First-principles data

Compound & Symmetry & System & Theory & Remark & Result & experimental value \\
\hline
Hf₂PtCu & #123 & - & DFT-PBE & - & formation energy -0.6 eV/atom & - \\
Cu & - & - & GFN1-xTB (tight binding) & - & B0 72 GPa & bulk modulus 137 GPa (300 K) \\
zinc blende BeSe & - & +2% uniaxial strain along [110] & DFT (LDA) & - & strain energy 2.714 meV/atom; σ (uniaxial, tension positive) 2.719 GPa & - \\
demicheleite-(Br) (BiSBr) & - & -3% biaxial strain in the (100) plane & PBE+D3(BJ) & without LO-TO splitting & ω_max(Γ) 291 cm^-1 & unstrained BiSBr (Pnma): highest zone-centre phonon 286.7 cm⁻¹ (Raman spectroscopy) \\